Calculated properties

Within GW (G0W0 from PBE), LiCaSb (space group No. 129) (+3% biaxial strain in (001), no Poisson relaxation) is found to have a theoretical smallest valence-to-conduction band gap at the same k-point of 1.871 eV.
Within WC, TiNbSi4 (space group No. 139) is found to have a density of states within about 0.2 eV of the Fermi energy of 0.644 states/eV per atom.
ordered Sr0.5Ca0.5AlO3 (space group No. 123) (at a pressure of 3 GPa) was studied in PBE, where its density of states within about 0.2 eV of the Fermi energy equals 0.636 states/eV per atom.
CSi9 (space group I-4m2) was studied in PBE, where its wavenumber of the lowest-lying optical phonon at the Brillouin zone centre (negative if imaginary) equals 106.1 cm-1.
InSc4N5 (space group I4/m) was studied in PBEsol, where its enthalpy of formation equals -1.59 eV/atom.
Within PBE, an isolated sheet of SnV2S6 (fixed SnPt2S6 cell) is found to have a mean nearest-neighbour (NN) spacing of 2.440 Å, a thickness d from the bottommost to the topmost atom of 2.695 Å and a mean V-site bond distance (CN = 6) of 2.419 Å.
SnZnS2 (space group P-6m2) was studied in rev-vdW-DF2, where its mass per unit volume equals 3.691 g cm⁻³, its mean nearest-neighbour (NN) spacing equals 2.428 Å, its cell parameter a equals 3.840 Å, its length of lattice vector c equals 17.49 Å and its mean Zn-site bond distance (CN = 3) equals 2.220 Å.
In7AlN7As (space group Pm) was studied in r2SCAN, where its volume equals 16.2 Å3/atom.
Within HSEsol, an isolated sheet of V2MoReSeS7 is found to have a theoretical energy band gap of 1.21 eV.
Within PW91, dyscrasite (Ag3Sb) (space group No. 25) (+2% biaxial strain in (100), no Poisson relaxation) (remark: doubtful) is found to have an average band velocity magnitude at EF of 8.162 10⁵ m/s.
BaCdF4 (space group No. 166) was studied in PBEsol (remark: without LO-TO splitting), where its highest phonon wavenumber at q = 0 (without LO–TO splitting) equals 335 cm-1.
Hf4Tl3 (space group P6/mmm) was studied in PET-OMat-S (machine-learned potential), where its B0 equals 99 GPa.
MgCeLuGe2 (space group No. 65) was studied in PBE, where its net magnetization equals 0.11 Bohr magnetons per atom.
ordered Sn0.5Si0.5O2 (space group No. 65) ([100] axis strained uniaxially by -0.5%) was studied in PBE+D3, where its energy relative to the unstrained structure equals 0.309 meV per atom and its uniaxial stress (tension positive) equals -1.922 GPa.
Within PBE, Ba2HgFeS4 (space group No. 123) is found to have a net magnetization of 0.40 Bohr magnetons per atom.
Cs2In2Br3F3 (space group No. 160) was studied in PET-OMat-S (machine-learned potential), where its volume equals 30.3 Å3/atom.
When GeBi2Te4 (R-3m) is measured, the highest zone-centre phonon is 152 cm⁻¹ (single crystal, 300 K, Raman scattering). Within GFN1-xTB (tight binding), GeBi2Te4 (space group No. 119) (remark: without LO-TO splitting) is found to have a highest phonon wavenumber at q = 0 (without LO–TO splitting) of 148 cm-1.
AlB2N2P (space group No. 156) was studied in r2SCAN, where its volume equals 9.4 Å3/atom.
Within r2SCAN, fcc Ir (space group Fm-3m) is found to have a density of states within about 0.2 eV of the Fermi energy of 0.843 states/eV per atom and an average band velocity magnitude at EF of 8.437 10⁵ m/s.
ScNbO4 (space group P21) (on the lattice of YNbO4) was studied in PBE, where its mean nearest-neighbour (NN) spacing equals 2.011 Å and its mean Sc-site bond distance (CN = 7) equals 2.263 Å.
An isolated sheet of ordered HfS0.75Te0.75Se0.5 (strained +2% along both in-plane axes) was studied in HSE06, where its ionization potential equals 5.30 eV.
In2GaAlO6 (space group P-6m2) was studied in LDA, where its harmonic mean of the directional hole effective masses equals 1.835 m_0.
rocksalt TiB was studied in PBE, where its density of states within about 0.2 eV of the Fermi energy equals 0.594 states/eV per atom and its average band velocity magnitude at EF equals 5.808 10⁵ m/s.
Measurements on TiO2 (rutile, P42/mnm) find a bulk modulus of 215.5 GPa (adiabatic, ultrasonic). TiO2 (space group P3221) was studied in MACE-MPA-0 (machine-learned potential), where its B0 equals 34 GPa.